First-principles data

Calculations on TaNb3N4 (#5) (+2.25% shear strain between [100] and [001]) with GW (G₀W₀@PBE) yield a computed direct gap Eg,dir of 0.775 eV.
With DFT (PBE), we obtain for Ti2Ta2Ni2C (I-4m2) a length of lattice vector a of 8.172 Å and a lattice constant c of 11.49 Å.
Calculations on B20 CoSi (on the lattice of CoGe) with MACE-MPA-0 (machine-learned potential) (remark: without LO-TO splitting) yield a top zone-centre optical mode of 348 cm^-1. In the lab, unstrained CoSi (B20 cubic, P213) shows a highest zone-centre phonon of 423.4 cm⁻¹ (single crystal, 40 K, inelastic neutron scattering).
Calculations on Cd5Hg3Te8 (#6) (-3% biaxial strain in the (010) plane) with PET-OMAD-S (machine-learned potential) yield a volume of 33.5 Å³ per atom.
Calculations on Ge3Si (#164) with AM05 yield a formation energy from the elements of 0.02 eV atom⁻¹.
Calculations on AuZn2 (#139) (+2.25% uniaxial strain along [110]) with DFT (PBEsol) (remark: without LO-TO splitting) yield a top zone-centre optical mode of 180 cm^-1.
With SevenNet-0 (machine-learned potential), we obtain for HfSnGe2O8 (Cmmm) a formation energy from the elements of -2.09 eV atom⁻¹.
Calculations on Ga3AlN4 (#156) (-1.5% uniaxial strain along [0001]) with DFT (PBE) yield a computed direct gap Eg,dir of 2.261 eV. Experimentally, Ga3AlN4 (alloy, P63mc) has a band gap of 3.95 eV (film, 106 nm, 300 K, spectroscopic ellipsometry).